Formula, Symmetry, Case, Theory, Remark, Result, experimental value
As2GaIn, "I-42d, tetragonal", -, HSE06, -, calculated largest Eg near the Fermi energy 0.845 eV; calculated HOMO-LUMO energy gap ΔEHL 0.845 eV, "Ga0.5In0.5As (alloy, F-43m): band gap 0.72 eV (polycrystal, 300 K, direct, n = 5e16 to 2.5e18 cm-3, photoconductivity)"
1T-PtS2, P-3m1, "Ni substituting for Pt, 1 in 9", HSE06, -, calculated largest Eg near the Fermi energy 0.912 eV; calculated HOMO-LUMO energy gap ΔEHL 0.912 eV, undoped PtS2 (P-3m1): band gap 0.95 eV
AsGa2P, "Pmc21, orthorhombic", -, DD-RSH-CAM+SOC, -, calculated largest Eg near the Fermi energy 1.808 eV; calculated HOMO-LUMO energy gap ΔEHL 1.808 eV, "GaP0.5As0.5 (alloy, F-43m): band gap 2.05 eV"
Cd3Se4TeZn2, "Imm2, orthorhombic", -, r2SCANh, -, calculated largest Eg near the Fermi energy 1.374 eV; calculated HOMO-LUMO energy gap ΔEHL 1.374 eV, -
Al2Ga3P2Sb3, "Cm, monoclinic", "neutral Ga on the Al site (GaAl) (next to 3 P and 1 Sb), 30 atoms per supercell", B1WC, -, calculated largest Eg near the Fermi energy 1.263 eV; calculated HOMO-LUMO energy gap ΔEHL 1.263 eV, -
Al3In2P5, "I-4m2, tetragonal", "S atom occupying a P lattice site (SP) (next to 4 In), sublattice concentration 1/25", LDA, -, calculated largest Eg near the Fermi energy 1.386 eV; calculated HOMO-LUMO energy gap ΔEHL 0.000 eV, -
InAl2P2Sb, Imm2, -, SCAN+rVV10, -, calculated largest Eg near the Fermi energy 0.739 eV; calculated HOMO-LUMO energy gap ΔEHL 0.739 eV, -
CdZn2O3, Cc, "S substituting for O (site 1 of 3), 1 in 18", r²SCAN, -, calculated largest Eg near the Fermi energy 0.602 eV; calculated HOMO-LUMO energy gap ΔEHL 0.602 eV, -
wurtzite-stannite Ag2GeS4Zn, -, "Cd atom occupying a Zn lattice site (CdZn), sublattice concentration 1/4", r2SCAN+SOC, -, calculated largest Eg near the Fermi energy 1.170 eV; calculated HOMO-LUMO energy gap ΔEHL 1.170 eV, "undoped Ag2GeS4Zn (tetragonal, I-42m): band gap 2.5 eV"
PbFCl-type CaHCl, P4/nmm, -, HSE06, -, calculated largest Eg near the Fermi energy 5.034 eV; calculated HOMO-LUMO energy gap ΔEHL 5.034 eV, -
Ga₂Te₅, "I4/m, No. 87", "gold-for-tellurium substitution (4-fold site), 1 in 20", HSE06, -, calculated largest Eg near the Fermi energy 0.774 eV; calculated HOMO-LUMO energy gap ΔEHL 0.000 eV, "Ga2Te5 (I4/m): smallest direct gap 1.36 eV (film, optical absorption corrected for scattering)"
Al3B2GaP6, "C2, monoclinic", "Si atom occupying a P lattice site (SiP) (next to 2 Al and 2 B), sublattice concentration 1/18", HSE06, doubtful, calculated largest Eg near the Fermi energy 0.454 eV, -
As2BaIn2, "P2/m, monoclinic", "Se atom occupying an As lattice site (SeAs) (site 2 of 4), sublattice concentration 1/16", HSE06, -, calculated largest Eg near the Fermi energy 0.478 eV; calculated HOMO-LUMO energy gap ΔEHL 0.000 eV, -
AlGa2Sb3, "Cc, monoclinic", "P atom occupying a Sb lattice site (PSb) (site 1 of 3), 5.56% P doping", DD-r2SCANH, -, calculated largest Eg near the Fermi energy 0.995 eV; calculated HOMO-LUMO energy gap ΔEHL 0.995 eV, -
RbKS, Pnma, "Se substituting for S, 1 in 8", WC, -, calculated largest Eg near the Fermi energy 2.182 eV; calculated HOMO-LUMO energy gap ΔEHL 2.182 eV, -
Ge7Si4Sn, "Pm, monoclinic", "neutral Si on the Ge site (SiGe) (site 1 of 7), 24 atoms per supercell", M06-2X, -, calculated largest Eg near the Fermi energy 2.793 eV; calculated HOMO-LUMO energy gap ΔEHL 2.793 eV, -
Ag2BInSe4, "I-4, tetragonal", "Bi atom occupying a Se lattice site (BiSe), sublattice concentration 1/16", HSE06, -, calculated largest Eg near the Fermi energy 0.767 eV; calculated HOMO-LUMO energy gap ΔEHL 0.767 eV; net spin magnetic moment per cell 1 Bohr magnetons, -
α-manganese molybdate, -, "Ga atom occupying a Mn lattice site (GaMn) (site 2 of 2), sublattice concentration 1/4", M11, not the ground state; doubtful, calculated largest Eg near the Fermi energy 5.499 eV; calculated HOMO-LUMO energy gap ΔEHL 5.499 eV; net spin magnetic moment per cell 14 Bohr magnetons; maximum local spin moment 4.749 Bohr magnetons, -
HgSe2Zn, "P1, triclinic", -, B3PW91, -, calculated largest Eg near the Fermi energy 1.069 eV; calculated HOMO-LUMO energy gap ΔEHL 1.069 eV, -
CaMo2O4, "Imma, orthorhombic", -, HSE06, -, calculated largest Eg near the Fermi energy 2.336 eV; calculated HOMO-LUMO energy gap ΔEHL 2.336 eV; maximum local spin moment 1.794 Bohr magnetons, -
PRb12Te11Zn6, "P1, triclinic", -, r2SCAN+D3(BJ), -, calculated largest Eg near the Fermi energy 1.573 eV; calculated HOMO-LUMO energy gap ΔEHL 0.803 eV, -
BiO5PPb, "P-1, triclinic", "Ge atom occupying a P lattice site (GeP), sublattice concentration 1/6", DD-r2SCANH, -, calculated largest Eg near the Fermi energy 3.159 eV; calculated HOMO-LUMO energy gap ΔEHL 2.062 eV; net spin magnetic moment per cell 1 Bohr magnetons; maximum local spin moment 0.212 Bohr magnetons, -
As4Be2SiSn, "I-4, tetragonal", -, DSH, -, calculated largest Eg near the Fermi energy 1.366 eV; calculated HOMO-LUMO energy gap ΔEHL 1.366 eV, -
Cu2CdSiS4, Pmn21, -, HISS, -, calculated largest Eg near the Fermi energy 2.899 eV; calculated HOMO-LUMO energy gap ΔEHL 2.899 eV, "band gap 2.45 eV (wurtz-stannite, 300 K, indirect)"
Na5LaW4O16, I41/a, -, LDA, -, calculated largest Eg near the Fermi energy 4.749 eV; calculated HOMO-LUMO energy gap ΔEHL 4.749 eV, -
F6GaNaSn, "P312, trigonal", "neutral vacancy on the F sublattice (VF), 27 atoms per supercell", PBEsol, -, calculated largest Eg near the Fermi energy 1.730 eV; calculated HOMO-LUMO energy gap ΔEHL 0.464 eV, -
Hf2Se6Sn, "C2/m, monoclinic", "neutral interstitial Se (Se_{i}), 27 atoms per supercell", HSE06+D3(BJ), -, calculated largest Eg near the Fermi energy 0.335 eV; calculated HOMO-LUMO energy gap ΔEHL 0.000 eV, -
Al9InSb10, "P1, triclinic", "Ti atom occupying an Al lattice site (TiAl) (site 9 of 9), sublattice concentration 1/18", rVV10, doubtful, calculated largest Eg near the Fermi energy 0.340 eV, -
Br4I2K2Ti, "C2/m, monoclinic", "Sc atom occupying a Ti lattice site (ScTi), sublattice concentration 1/4", r²SCAN, -, calculated largest Eg near the Fermi energy 1.563 eV; calculated HOMO-LUMO energy gap ΔEHL 0.000 eV, -
Zn3S2Se, P63mc, "P substituting for S (site 1 of 2), 1 in 16", r2SCAN+SOC, -, calculated largest Eg near the Fermi energy 1.993 eV; calculated HOMO-LUMO energy gap ΔEHL 0.000 eV, -
O6RuScSr2, "R-3, rhombohedral", "N atom occupying an O lattice site (NO), sublattice concentration 1/18", HSE06, not the ground state; doubtful: the cell isn't fully relaxed, calculated largest Eg near the Fermi energy 1.559 eV; calculated HOMO-LUMO energy gap ΔEHL 1.559 eV; net spin magnetic moment per cell 6 Bohr magnetons; maximum local spin moment 1.833 Bohr magnetons, -
Al3N7Sc4, "C2/m, monoclinic", -, SG4, -, calculated largest Eg near the Fermi energy 0.539 eV; calculated HOMO-LUMO energy gap ΔEHL 0.539 eV, -